Au2 C4 Cs2 N4 Pt1 [C2/m] was studied in r2SCANh, where its calculated least direct gap equals 3.71 eV, its calculated band gap with spin-orbit coupling equals 3.46 eV, its density equals 4.67 g/cm³ and its energy above competing phases equals 204 meV/atom.

Al1 Li1 O6 Si2 [P1] was studied in PBE, where its formation energy equals -2.77 eV per atom. In the lab, Al1 Li1 O6 Si2 (α spodumene, C2/c) shows a formation enthalpy of -730.1 kcal/mol (298 K).

Within PBE, C1 Si1 [R3m] is found to have a formation energy of -0.13 eV per atom. Experimentally, C1 Si1 (β, cubic, F-43m) has a formation enthalpy of -65.3 kJ/mol (298 K).

Within r2SCAN+rVV10, CH3I [Pnma] is found to have a density of 3.09 g/cm³, an energy above competing phases of 88 meV/atom and a cohesive energy of 3.34 eV/atom.

CoO2 [I4/m] was studied in r2SCAN+rVV10, where its net magnetic moment equals 0.00 μB per atom.

K2 Mo1 O2 S2 [C2/c] was studied in r2SCAN+rVV10, where its net magnetic moment equals 0.00 μB per atom.

Within r2SCAN, RbSrTaO4 [P4/nmm] is found to have a formation energy of -2.98 eV per atom.

CsNa2Mn3As3 [P4/nmm] was studied in r2SCAN, where its largest atomic moment equals 3.98 μB, its magnetisation equals 0.00 T, its size of the spin polarisation at Fermi level equals 0.0 % and its lead of parallel spins over the best other order equals -381 meV per magnetic atom.

O3 Se1 Sr1 [P2_1/m] was studied in AFQMC on cohesion (against r2SCAN), where its correction by AFQMC to the cohesive energy equals -0.02 eV per atom.

O6 Te2 Th1 [P2_1/c] was studied in HSE06, where its calculated band gap equals 5.03 eV.

F7 O1 P1 S1 [P1] (without spin polarization) was studied in r2SCAN+D4, where its volume equals 14.6 Å³ per atom.

Within r2SCAN, Cu1 Np1 Rb1 S3 [Cmcm] is found to have a shear modulus of 22.6 GPa and a Young's modulus of 56 GPa.

Ca3 Ga2 In3 Pd1 [P-62m] was studied in r2SCAN, where its density equals 5.64 g/cm³, its energy above competing phases equals 34 meV/atom, its cohesive energy equals 3.20 eV/atom and its states at Fermi level equals 0.38 per eV per atom.

Within PBE, Li1 Mg2 Si1 [Cmcm] is found to have a formation energy of -0.08 eV per atom.

Mn2 O5 Pb2 [Pnma] was studied in r2SCAN+U, where its density equals 8.32 g/cm³ and its energy above competing phases equals 50 meV/atom.

Within PBE, Ni1 Ti2 [I4/mcm] is found to have a volume of 14.9 Å³ per atom. As measured, Ni1 Ti2 (Fd-3m) has a volume of 14.94 Å³/atom (diffraction).